We ran GGA-PBEsol on a (001)-oriented surface of C54 Si2Ti [Fddd, no. 70] (10.6 Å thick) and found that its mean nearest-neighbor separation is 2.514 angstrom, its vertical distance between the film's topmost and bottommost nuclei is 8.530 angstrom and its minimum atomic pair distance r_min is 2.492 angstrom.
When C_N (site 3 of 4) in ordered In0.75Al0.25N [P3m1, no. 156] (25% C substitution) is calculated with GGA-PBEsol (remark: doubtful), the total magnetization of the cell is 0.210 μ_B and the largest local magnetic moment (spin contribution) is 0.095 μ_B.
When Cr_V in Si4TiV [P2_1/m, no. 11] (1 of 4 replaced) is calculated with GGA-PBEsol, the DOS within ~0.4 eV of EF is 0.481 states/eV per atom, the spin polarization P close to the Fermi level is 10.74 %, the total magnetization of the cell is 2.377 μ_B and the largest local magnetic moment (spin contribution) is 1.509 μ_B.
When Hf2ZrTi4N7 [I4mm] is calculated with GGA-PBE (remark: doubtful: it includes the strain energy of another functional's geometry), the formation enthalpy is -1.90 eV atom⁻¹.
We ran GGA-PBE on LiBS2 [I-42d] and found that its bulk modulus is 71 GPa.
When a sheet of Al4Ga2SSe5 is calculated with PW91 (remark: doubtful: it includes the strain energy of another functional's geometry), the E_mix (reference: Al6Se5S and Ga6Se5S sheets of the same type) is -12.28 meV/atom.
When BrClCuLi [P3m1, no. 156] is calculated with GGA-PBEsol (remark: doubtful), the hole conductivity effective mass (directional harmonic mean) is 1.152 mₑ.
When Nb6AlSn [Pm-3] is calculated with SCAN, the DOS within ~0.4 eV of EF is 1.110 states/eV per atom.
When Li2Sn5 [P4/mbm, no. 127] is calculated with RPBE (remark: doubtful: it includes the strain energy of another functional's geometry), the formation enthalpy is -0.13 eV atom⁻¹.
We ran RPBE on a (100)-oriented surface of B2MgS6Sr2 [C2/m, no. 12] (14.5 Å thick) and found that its EA is 2.76 eV.
When Vac_Te^{0} (next to 6 Ge) in Ge2Sc2Te5 [P-3m1, no. 164] (36 atoms/cell) is calculated with rev-vdW-DF2, the average outward relaxation of the first-neighbor shell around the defect is -0.154 angstrom and the maximum host-atom displacement is 0.155 angstrom.
When a sheet of ordered As2S1.5Se1.5 [Cm, no. 8] (3-layer stack) is calculated with LDA, the computed minimum direct band gap is 0.611 eV.
We ran r²SCAN+D3(BJ) on the (100) surface of Zn5S2Se2Te [Imm2] (6.0 Å film) (remark: doubtful: it includes the strain energy of another functional's geometry) and found that its E_surf is 0.59 J m⁻².
When ordered ZnSe0.5Te0.5 [P3m1, no. 156] is calculated with LAK, the computed energy band gap is 1.43 eV. In the lab, ZnSe0.5Te0.5 (alloy, F-43m) shows a band gap of 2.12 eV.
When hexagonal Na3Bi [P63/mmc] is calculated with HSE, the computed energy band gap is 0.24 eV. In experiments on Na3Bi (bilayer (two triple layers), (001) oriented, P63/mmc), the band gap is 0.41 eV (few layers, film, 2 layers, 5 K, scanning tunnelling spectroscopy).
We ran GGA-PBEsol on a sheet of ZrSn2S6 and found that its formation enthalpy is -0.76 eV atom⁻¹.